DFT results

PET-OMat-S (machine-learned potential) predicts that ordered GaP0.6Sb0.4 in R3m (ε_biax = +1% in the (11-20) plane) (remark: without LO-TO splitting) has a maximum zone-center phonon frequency (no LO-TO splitting) of 340 1/cm. PET-MAD-S 1.6 (machine-learned potential) gives ZnPdLaGe2 in I-4m2 (remark: without LO-TO splitting) a maximum zone-center phonon frequency (no LO-TO splitting) of 216 1/cm. r²SCAN predicts that Mg3Cd2ZnTe6 in P3m1 (remark: without LO-TO splitting) has a maximum zone-center phonon frequency (no LO-TO splitting) of 279 1/cm. r²SCAN predicts that Hf3SnO8 in I-42m (remark: without LO-TO splitting) has a maximum zone-center phonon frequency (no LO-TO splitting) of 728 1/cm. r2SCAN+D3(BJ) predicts that skippenite (Bi2Se2Te) in R-3m (at 6 GPa) (remark: without LO-TO splitting) has a maximum zone-center phonon frequency (no LO-TO splitting) of 190 1/cm. As measured, Bi2Se2Te (rhombohedral tetradymite-type, R-3m) at ambient pressure has a highest zone-centre phonon of 159 cm⁻¹ (300 K, polarised micro-Raman). SevenNet-l3i5 (machine-learned potential) predicts that Cr2V in Fd-3m (lattice parameters set to NbCr2 values) (remark: without LO-TO splitting) has a maximum zone-center phonon frequency (no LO-TO splitting) of 314 1/cm. r²SCAN gives Cu5Os in Cmmm (lattice parameters set to OsPt5 values) (remark: without LO-TO splitting) a maximum zone-center phonon frequency (no LO-TO splitting) of 145 1/cm. GGA-PBEsol predicts that In6Cu3Hf2La in C2/m (remark: without LO-TO splitting) has a maximum zone-center phonon frequency (no LO-TO splitting) of 217 1/cm. HSE predicts that Bi3AuNi in P21/m (remark: without LO-TO splitting) has a maximum zone-center phonon frequency (no LO-TO splitting) of 203 1/cm. GGA-PBEsol predicts that Al2Ti in P6/mmm (remark: without LO-TO splitting) has a maximum zone-center phonon frequency (no LO-TO splitting) of 411 1/cm. HSEsol gives TaYAs in I4/mmm (ε_biax = +1.5% in the (001) plane) (remark: without LO-TO splitting) a maximum zone-center phonon frequency (no LO-TO splitting) of 219 1/cm. GGA-PBEsol predicts that Cu2GaAl3 in P-4m2 (remark: without LO-TO splitting) has a maximum zone-center phonon frequency (no LO-TO splitting) of 316 1/cm.